{"formula": "Zr2CrRh", "sg": "P4/mmm", "xc": "r²SCAN", "imaginary part of the interband dielectric function at 0.5 eV": 84, "imaginary part of the interband dielectric function at 0.75 eV": 68, "imaginary part of the interband dielectric function at 1 eV": 54, "imaginary part of the interband dielectric function at 1.25 eV": 39, "imaginary part of the interband dielectric function at 1.5 eV": 35, "imaginary part of the interband dielectric function at 2 eV": 23}
{"formula": "Sb (antimony)", "sg": "Cmce", "xc": "r2SCAN+rVV10", "real part of the dielectric function at 633 nm": 20, "imaginary relative permittivity (2nk) at 633 nm": 37}
{"formula": "Ba6Lu2W3O18", "sg": "R-3m", "measured": "volume = 14.50 Å³/atom (diffraction)", "xc": "r²SCAN", "volume per atom [Å³ per atom]": 14.6}
{"formula": "HfPt2Zn", "sg": "Pmmn", "xc": "r²SCAN", "shear modulus G [GPa]": 63.6, "elastic modulus (E) [GPa]": 172, "Poisson's ratio ν": 0.36, "crystal density [g cm⁻³]": 16.5, "hydrostatic bulk modulus [GPa]": 199, "universal elastic anisotropy (AU)": 0.87}
{"formula": "LaAc2ThBi4", "sg": "P2/m", "xc": "r2SCAN+rVV10", "minimum thorium–bismuth bond distance d_min [Å]": 3.26, "minimum lanthanum–bismuth bond distance d_min [Å]": 3.30, "minimum actinium–bismuth bond distance d_min [Å]": 3.39}
{"formula": "TiPd7Cu4", "sg": "P-3m1", "xc": "r²SCAN", "orbital-resolved DOS at EF for Ti 3d (eV⁻¹ per Ti atom)": 1.04, "orbital-resolved DOS at EF for Pd 4d (eV⁻¹ per Pd atom)": 0.33, "orbital-resolved DOS at EF for Cu 3d (eV⁻¹ per Cu atom)": 0.16}
{"formula": "Mo2O3 (molybdenum(III) oxide)", "sg": "R-3c", "xc": "r2SCAN+U", "second-order elastic constant C11 [GPa]": 242, "second-order elastic constant C12 [GPa]": 152, "second-order elastic constant C13 [GPa]": 183, "second-order elastic constant C33 [GPa]": 258, "second-order elastic constant C44 [GPa]": 116, "second-order elastic constant C14 [GPa]": -25.2}
{"formula": "C15H15AsMoO3Si", "sg": "P-1", "xc": "HSE", "theoretical direct gap Eg^dir [eV]": 2.74, "theoretical SOC-corrected band gap [eV]": 2.73}
{"formula": "Na8GeP4", "sg": "Fd-3m", "xc": "r²SCAN", "hull distance [meV atom⁻¹]": 0.0, "cohesive energy per atom [eV per atom]": 2.50, "crystal density [g cm⁻³]": 2.11}
{"formula": "C14H6AgN7O3", "sg": "Cm", "xc": "r2SCAN+rVV10", "theoretical electronic band gap [eV]": 1.58}
{"formula": "Bi6TiO8(PO4)2", "sg": "C2", "xc": "r²SCAN", "average Bader charge of Bi [e]": 2.01, "average Bader charge of Ti [e]": 2.38, "average Bader charge of P [e]": 3.85, "average Bader charge of O [e]": -1.38}
{"formula": "RuZn5", "sg": "Immm", "xc": "r²SCAN", "unscreened Drude plasma frequency ħω_p [eV]": 4.33, "smallest principal value of unscreened ħω_p [eV]": 2.84, "lowest plasmon energy ħω_pl [eV]": 14.09, "solar absorptivity of the opaque material [%]": 51, "luminous transmittance of a 10 nm thick film [%]": 31, "hyperbolic spectral bandwidth Δ(ħω) [eV]": 0.00}
{"formula": "MgHg2S3", "sg": "Imm2", "xc": "r2SCAN+rVV10", "hydrostatic pressure coefficient of the energy gap [meV/GPa]": 35.6, "theoretical bandgap volume deformation potential αV [eV]": -2.18, "theoretical direct band gap deformation potential ∂Eg,dir/∂ln V [eV]": -2.18, "hydrostatic bulk modulus [GPa]": 61.3}
{"formula": "RbCu2Br3", "sg": "Cmcm", "xc": "HSE", "theoretical electronic band gap [eV]": 3.40}
{"formula": "K2OsF6", "sg": "P-3m1", "xc": "r²SCAN", "mean local plus induced spin moment per Os atom [μB]": 2}
{"formula": "La2Sn", "sg": "Pnma", "xc": "r²SCAN", "orbital-resolved DOS at EF for La 5d (eV⁻¹ per La atom)": 0.84, "orbital-resolved DOS at EF for La 4f (eV⁻¹ per La atom)": 0.073, "orbital-resolved DOS at EF for Sn 5s (eV⁻¹ per Sn atom)": 0.011, "orbital-resolved DOS at EF for Sn 5p (eV⁻¹ per Sn atom)": 0.22}